Crystal & Symmetry & Case & Theory & Result & observed \\
\hline
Ge$_{2}$ZrHfO$_{6}$ & Pmm2 & - & HSE06@PBE & calculated smallest direct gap 3.074 eV & - \\
calcium lanthanum vanadium oxide (Ca$_{3}$LaVO$_{6}$) & C2/c & - & PBE+U & calculated gap between filled and empty bands at the mesh's k-points, which can be wider than the band gap (0 if under 0.1 eV) 1.82 eV & - \\
hafnium oxide (HfO$_{2}$) & P4$_{2}$/nmc & - & PET-OMat-S+D3(BJ) (machine-learned potential) & shear modulus (Hill average) 71.79 GPa; Young's modulus (Hill average) 190.9 GPa; elastic constant C11 380.8 GPa; elastic constant C12 228.7 GPa; elastic constant C13 57.53 GPa; elastic constant C33 297.3 GPa & HfO2 (P21/c): shear modulus 109.2 GPa (powder, sonic resonance at room temperature); HfO2 (phase not stated): Young's modulus 220 GPa \\
lead mercury selenide (PbHgSe$_{2}$) & R$\bar{3}$m & - & PBE & mean Fermi velocity 4.483 10⁵ m/s & - \\
barium strontium titanium oxide (BaSr$_{2}$Ti$_{3}$O$_{9}$) & P$\bar{3}$m1 & - & PBE & volume 12.5 Å³/atom & - \\
YPtBi & P42/mmc & - & PBEsol & formation energy -0.72 eV/atom & - \\
RuCo3NiSi10 & Imm2 & +3% biaxial strain in the (001) plane & PBEsol & density of states within about 0.4 eV of the Fermi level 0.380 states/eV per atom; energy relative to the unstrained cell 16.72 meV/atom; mean in-plane stress, positive in tension 6.412 GPa & - \\
Ti-Li compound TiLi$_{3}$ & Pm$\bar{3}$m & - & WC & volume 17.5 Å³/atom & - \\
Co-Ag compound Co$_{3}$Ag & P$\bar{6}$m2 & - & WC & density of states within about 0.2 eV of the Fermi level 0.972 states/eV per atom; mean Fermi velocity 2.857 10⁵ m/s; spin polarisation near the Fermi level -66.12 %; largest spin moment on one atom 1.622 μB & - \\
MoReS4 & C2/m & +2% uniaxial strain along [001] & PBE+D3(BJ) & volume 17.2 Å³/atom & - \\
In$_{6}$P$_{3}$As$_{2}$Sb & P$\bar{4}$m2 & - & SevenNet-l3i5 (machine-learned potential) & formation energy -0.21 eV/atom & - \\
barium strontium vanadium oxide (BaSr$_{3}$V$_{2}$O$_{8}$) & Cm & - & PBE+U & magnetic moment 0.00 μB/atom & - \\